{"compound": "Pr2Rh2Cu", "space_group": "Cmce", "method": "DFT (r2SCAN)", "volume [Å³/atom]": 21}
{"compound": "Rh4LaBa", "space_group": "F-43m", "method": "DFT (r2SCAN)", "volume [Å³/atom]": 19}
{"compound": "AuCdCuSiTe4", "space_group": "I-4", "method": "HSE06+D3", "volume [Å³/atom]": 28}
{"compound": "MgCoZrP3O12", "space_group": "R3c", "method": "r²SCAN+U", "volume [Å³/atom]": 13}
{"compound": "MgCrO4", "space_group": "Cmcm", "experiment": "volume 11.78 Å³/atom (diffraction)", "method": "DFT (r2SCAN)", "volume [Å³/atom]": 12}
{"compound": "Pb4SnS5", "space_group": "I4/mmm", "method": "r²SCANh", "volume [Å³/atom]": 26}
{"compound": "PdAs", "space_group": "P-3m1", "method": "DFT (r2SCAN)", "volume [Å³/atom]": 19}
{"compound": "Ni2Ti13", "space_group": "P-1", "method": "r²SCAN+rVV10", "volume [Å³/atom]": 16}
{"compound": "TeSeCl", "space_group": "C2/m", "method": "r²SCAN+rVV10", "volume [Å³/atom]": 29}
{"compound": "ordered Sc0.25Al0.75N", "space_group": "Cm", "method": "DFT (r2SCAN)", "volume [Å³/atom]": 11}
{"compound": "Li4Mn3FeB4O12", "space_group": "P1", "method": "r²SCAN+U", "volume [Å³/atom]": 10}
{"compound": "PbLa3N", "space_group": "Pm-3m", "method": "r²SCAN+rVV10", "volume [Å³/atom]": 27}
{"compound": "SnBeCu2Se4", "space_group": "I-4", "method": "r²SCAN+rVV10", "volume [Å³/atom]": 21}
{"compound": "V2P3O10", "space_group": "P2_1/m", "method": "r²SCANh", "volume [Å³/atom]": 12}
{"compound": "Cu7Ni", "space_group": "R-3m", "method": "DFT (r2SCAN)", "volume [Å³/atom]": 11}
{"compound": "Al2GeTe", "space_group": "I-42d", "method": "DFT (r2SCAN)", "volume [Å³/atom]": 27}
{"compound": "VNbC2", "space_group": "R-3m", "method": "DFT (r2SCAN)", "volume [Å³/atom]": 10}
{"compound": "lead zirconium oxide (PbZrO3)", "space_group": "Amm2", "experiment": "volume 14.36 Å³/atom (diffraction)", "method": "DFT (r2SCAN)", "volume [Å³/atom]": 15}
{"compound": "B20 rhenium monosilicide", "experiment": "volume 13.61 Å³/atom (diffraction)", "method": "DFT (r2SCAN)", "volume [Å³/atom]": 14}
{"compound": "Sn2Ba", "space_group": "P-3m1", "experiment": "volume 34.65 Å³/atom (293 K, diffraction)", "method": "rev-vdW-DF2", "volume [Å³/atom]": 35}
{"compound": "Sr3BiO6", "space_group": "R-3", "method": "DFT (r2SCAN)", "volume [Å³/atom]": 17}
{"compound": "orthorhombic calcium metaplumbate", "method": "PBE0", "volume [Å³/atom]": 14}
{"compound": "BeZn4S5", "space_group": "I-4m2", "method": "r²SCAN+rVV10", "volume [Å³/atom]": 18}
{"compound": "BiLaSb", "space_group": "P4/nmm", "method": "r²SCAN+rVV10", "volume [Å³/atom]": 32}